Q: What does a hybrid's calculation of manganese's light (HSE06 ΔSCF on r2SCAN+U's structure, scaled to measurement) give for Mg2NCl in R-3m?
A: The E<sub>em</sub>(Mn²⁺) is 1.93 eV.

Task: estimate the HSE06 hybrid DFT result for Rb<sub>24</sub>La<sub>7</sub>ReSb<sub>16</sub>O<sub>48</sub> in Cm.
Answer: calculated energy band gap 1.44 eV

Task: estimate the r2SCAN meta-GGA result for Pd<sub>2</sub>CuAl in Fm-3m.
Answer: E<sub>f</sub> -0.63 eV per atom

Q: What does r2SCAN meta-GGA give for TiCd in P4/nmm?
A: The E<sub>f</sub> is -0.07 eV per atom.

Q: What does HSE06 hybrid DFT give for RbUO3 in Pm-3m?
A: The calculated energy band gap is 3.74 eV.

Q: What does r2SCAN meta-GGA give for TaV<sub>2</sub>C in Cmcm?
A: The shear modulus G is 164 GPa and the elastic modulus (E) is 409 GPa.

Q: What does r2SCAN+rVV10 give for Th<sub>3</sub>AsN<sub>3</sub> in R-3?
A: The density ρ is 8.95 g cm⁻³, the E<sub>compound</sub> − E<sub>competing</sub> phases is 23 meV atom⁻¹ and the cohesive energy is 7.05 eV per atom.

Q: What does r2SCAN meta-GGA give for K<sub>8</sub>NaAg<sub>7</sub>Bi<sub>8</sub>Cl<sub>40</sub> (51-2) in C2?
A: The specific surface energy is 0.14 J m⁻².

Q: What does G₀W₀@r2SCAN give for Na2TeO3 in P21/c?
A: The calculated QP gap at the G0W0 level is 5.44 eV.

Q: What does the study of adsorption in HSE06 (starting from r2SCAN+rVV10's structures) give for spinel MgSc<sub>2</sub>Te<sub>4</sub> (111)?
A: The E<sub>ads</sub> of CO (HSE06) is -0.69 eV.

Task: estimate the r2SCAN meta-GGA result for CrSI in Pmmn.
Answer: E<sub>f</sub> -0.87 eV per atom

Task: estimate the r2SCAN meta-GGA result for KCdAsO<sub>4</sub> (010) in Pnma.
Answer: specific surface energy 0.67 J m⁻²

Q: What does HSE06 hybrid DFT give for 2H-CuAlO2 in P63/mmc?
A: The calculated energy band gap is 3.50 eV.

Task: estimate the HISS result for chalcopyrite CuAlTe<sub>2</sub>.
Answer: calculated HISS band gap 2.60 eV and calculated HISS minimum direct gap minus fundamental gap 0.02 eV
Experiment gives it a band gap of 2.06 eV (chalcopyrite, 300 K).

Task: estimate the r2SCAN+rVV10 result for MgGeF<sub>6</sub> in R-3.
Answer: shear modulus G 43 GPa and elastic modulus (E) 93 GPa

Q: What does r2SCAN meta-GGA give for MnCo5Al6 in Cmmm?
A: The magnetic moment is 0.14 μB per atom.

Task: estimate the r2SCAN meta-GGA result for Cu<sub>7</sub>Ge (0001) in P-6m2.
Answer: specific surface energy 1.32 J m⁻²

Task: estimate the r2SCAN meta-GGA result for HfNb<sub>2</sub>Re (110) in Fm-3m.
Answer: work function Φ 4.39 eV

Task: estimate the r2SCAN meta-GGA result for Ta<sub>2</sub>NbB<sub>2</sub> (211) in P4/mbm.
Answer: work function Φ 3.99 eV

Task: estimate the RPBE result for Zr<sub>2</sub>FeSi<sub>2</sub> (20-1) in C2/m.
Answer: RPBE ΔE<sub>ads</sub>(*H) -0.42 eV, RPBE-calculated adsorption energy E<sub>ads</sub> for OH -1.48 eV and ΔE(*H) − ΔE(*OH) (GGA-RPBE) 1.06 eV

Q: What does r2SCAN+U give for MgFeSiO<sub>4</sub> in Pnma?
A: The bulk modulus K is 135 GPa.

Q: What does r2SCAN meta-GGA give for VFeAs2 in Pmc21?
A: The E<sub>f</sub> is -0.35 eV per atom.

Q: What does r2SCAN+rVV10 give for ZrTi<sub>2</sub>Ge in P4<sub>2</sub>/n?
A: The bulk modulus K is 122 GPa.

Task: estimate the r2SCAN meta-GGA result for S<sub>i</sub> in ScHf<sub>2</sub>N<sub>3</sub> in P-3m1 (remark: with one N atom pushed out of its site, with the framework broken).
Answer: binding energy E<sub>b</sub> of one inserted S atom -5.47 eV